Simulation summary

Compound  Space group  System  Method  Result  lab value
Se2Sn  -  freestanding sheet, +2.4% biaxial strain in its plane  PBE  lowest zone-centre optic mode frequency (negative when imaginary) 102.6 cm-1  -
beta-N4Si3  No. 176  -  PBEsol  lowest zone-centre optic mode frequency (negative when imaginary) 174.0 cm-1; ε_∞ (isotropic average) 4.317; n_∞ (orientational average) 2.078; optical birefringence (extraordinary minus ordinary) 0.019  electronic permittivity = 4, refractive index = 2.04 (β, single crystal, at 589 nm, along c, immersion)
ordered Cd0.75Hg0.25S  No. 156  -  Stillinger-Weber (force field)  lowest zone-centre optic mode frequency (negative when imaginary) 51.30 cm-1  -
hexagonal diamond Si  No. 194  +2.4% uniaxial strain along [0001]  GFN1-xTB (tight binding)  lowest zone-centre optic mode frequency (negative when imaginary) 96.35 cm-1  -
MoO4Sn  No. 31  -  CHGNet 0.3.0 (machine-learned potential)  lowest zone-centre optic mode frequency (negative when imaginary) -226.4 cm-1  -
CoIrNiSi6  No. 156  -  MACE-MPA-0 (machine-learned potential)  lowest zone-centre optic mode frequency (negative when imaginary) 64.65 cm-1  -
ordered Hg0.25Zn0.75S  No. 115  -  Stillinger-Weber (force field)  lowest zone-centre optic mode frequency (negative when imaginary) 53.94 cm-1  -
MgN2Sn  No. 160  +3% biaxial strain in the (11-20) plane, other dimensions held  PET-MAD-S 1.6 (machine-learned potential)  lowest zone-centre optic mode frequency (negative when imaginary) 138.6 cm-1  -
infinite-layer CaCuO2  -  -  vdW-DF-cx  lowest zone-centre optic mode frequency (negative when imaginary) 115.6 cm-1  -
ordered CdSe0.5Te0.5  No. 115  -  PBEsol  lowest zone-centre optic mode frequency (negative when imaginary) 37.92 cm-1  -
PdTe2  No. 164  -2% biaxial strain in the (0001) plane  PBE  lowest zone-centre optic mode frequency (negative when imaginary) 70.48 cm-1  -
Ca5O7Zn2  No. 12  -  rigid-ion Morse (force field)  lowest zone-centre optic mode frequency (negative when imaginary) -159.4 cm-1  -
Al4AsP2Sb  No. 25  at 4 GPa  GFN1-xTB (tight binding)  lowest zone-centre optic mode frequency (negative when imaginary) -33.03 cm-1  -
ordered InSb0.75P0.25  No. 215  -0.75% uniaxial strain along [110]  MACE-MPA-0+D3(BJ) (machine-learned potential)  lowest zone-centre optic mode frequency (negative when imaginary) 38.32 cm-1  -
ordered Mg0.5Zn0.5O  No. 156  +3% uniaxial strain along [0001]  PBEsol  lowest zone-centre optic mode frequency (negative when imaginary) 126.8 cm-1; ε_∞ (isotropic average) 3.817  -
O2PbSeZr  No. 123  -  LDA  lowest zone-centre optic mode frequency (negative when imaginary) -191.5 cm-1  -